{"formula": "ordered In0.5GaAl0.5O3", "sg": "R3", "case": "ε_biax = +2.4% in the (0001) plane", "xc": "GGA-PBEsol", "strain normal to the (0001) plane [%]": -1.772}
{"formula": "ordered Ga0.5Al0.5P", "sg": "P-4m2", "xc": "GGA-PBEsol", "shear modulus (Hill average) [GPa]": 49.27, "Young's modulus (Hill average) [GPa]": 124.1, "elastic constant C11 [GPa]": 161.2, "elastic constant C12 [GPa]": 33.42, "elastic constant C13 [GPa]": 63.23}
{"formula": "FeB", "sg": "Pnma", "case": "-1.5% biaxial strain in the (001) plane", "xc": "GGA-PBE", "density of states within about 0.2 eV of the Fermi level [states/eV per atom]": 0.756, "spin polarisation near the Fermi level [%]": -69.55, "largest spin moment on one atom [μB]": 1.246, "experimental value": "unstrained FeB (Pnma): ordered moment = 1.1 μB (for Fe, 4 K, magnetisation)"}
{"formula": "AsI3", "sg": "R-3", "case": "at 0.5 GPa", "xc": "r2SCAN+D3(BJ)", "calculated band gap [eV]": 2.2, "experimental value": "AsI3 (R-3) at ambient pressure: band gap = 2.08 eV (293 K, indirect, optical absorption)"}
{"formula": "body-centered cubic niobium", "xc": "revPBE", "bulk modulus [GPa]": 165, "experimental value": "bulk modulus = 173.03 GPa (low-temperature limit)"}
{"formula": "ordered Sn0.5Ge0.5O", "sg": "P4/nmm", "xc": "LDA", "calculated smallest direct gap [eV]": 0.749}
{"formula": "NbAl", "sg": "Cmmm", "xc": "r²SCAN", "density of states within about 0.2 eV of the Fermi level [states/eV per atom]": 0.400, "mean Fermi velocity [10⁵ m/s]": 6.010, "shear modulus (Hill average) [GPa]": 72.97, "Young's modulus (Hill average) [GPa]": 189.1, "Poisson's ratio (Hill average)": 0.295, "longitudinal speed of sound in a polycrystal [km/s]": 6.484}
{"formula": "Rb2Cs2PI", "sg": "R-3m", "xc": "r²SCAN", "calculated band gap [eV]": 0.2}